Calculated properties

Within r2SCAN+rVV10, the (100) surface of MnBiS2Br in C2/m (6.2 Å film) (remark: not the ground state) is found to have an electron affinity of 4.0 eV.

ZrTiMo2Ge2 in Pmn21 was studied in DFT-r2SCAN, where its density of states within about 0.4 eV of the Fermi level equals 0.482 states/eV per atom and its energy of mixing from ZrMoGe and TiMoGe in the Pnma structure equals 12.45 meV/atom.

A (1 1 0) slab of MgFeRhPt in F-43m, No. 216 (4.3 Å slab) was studied in DFT-PBEsol, where its density of states within about 0.2 eV of the Fermi level equals 0.859 states/eV per atom, its spin polarisation near the Fermi level equals -41.13 % and its largest spin moment on one atom equals 3.145 μB.

Within DFT-HSE06, the (001) surface of ScSe2 in C2/m (5.2 Å film) is found to have an electron affinity of 3.8 eV.

Within DFT-r2SCAN, ZrCo6Ge6 in Immm is found to have a density of states within about 0.4 eV of the Fermi level of 0.599 states/eV per atom.

Within DFT-HSE06, a neutral Ge vacancy (10-fold site) in HfTi3Ge2Si6 in C2 (36-atom cell) is found to have a density of states within about 0.4 eV of the Fermi level of 0.328 states/eV per atom.

Within MVS, a (110) film of Y2PtIn (about 10 Å thick (on the ordered crystal's own axes), with Al for the outermost In) is found to have a work function of 3.3 eV.

Within DFT-HSE06, GaScInN3 in Cc, No. 9 is found to have an energy of mixing from GaIn2N3 and GaSc2N3 in the Imm2 structure of -6.187 meV/atom.

macedonite (PTO) was studied in WC (remark: doubtful: it relaxed to a cell whose proportions differ from the given one's by over 8%), where its elastic constant C44 equals 62.26 GPa, its Poisson's ratio (Hill average) equals 0.261, its longitudinal speed of sound in a polycrystal equals 4.847 km/s, its transverse speed of sound in a polycrystal equals 2.755 km/s and its elastic Debye temperature equals 393.6 K. Measurements on it find a C44 of 65 GPa (perovskite, 300 K, Brillouin scattering), a Poisson's ratio of 0.2 (perovskite, ceramic, approximate) and a Debye temperature of 337 K (polycrystal, calorimetric, specific heat).

Within HSE03+SOC, a (001) surface slab of ZrTaSi (slab thickness of about 7 Å, indexed in the ordered cell, Zr atoms nearest the surface replaced with Ti) is found to have a work function of 3.8 eV.

The (110) surface of LaYGa2 in P4/mmm (10.2 Å film) was studied in optPBE-vdW, where its density of states within about 0.2 eV of the Fermi level equals 0.783 states/eV per atom.

A (1 0 0) slab of MoP2 (molybdenum diphosphide) in Cmc21, No. 36 (6.2 Å slab) was studied in DFT-r2SCAN, where its work function equals 4.5 eV.

Zr2TiSiO8 in Pm, No. 6 was studied in mBEEF, where its formation energy equals -3.2 eV/atom.

Sc3ZrO in Pm-3m, No. 221 was studied in DFT-r2SCAN, where its density of states within about 0.4 eV of the Fermi level equals 1.259 states/eV per atom.

As replacing Ge in Mg2YCu2Ge2 in R-3m, No. 166 (1-in-14 replacement) was studied in TM (remark: doubtful: it includes the strain energy of another functional's geometry), where its substitution energy equals 0.0 eV.

A neutral Ni self-interstitial in La2Ni3Zn5 in P-4m2, No. 115 (supercell of 30 atoms) was studied in DFT-HSE06, where its density of states within about 0.4 eV of the Fermi level equals 0.414 states/eV per atom.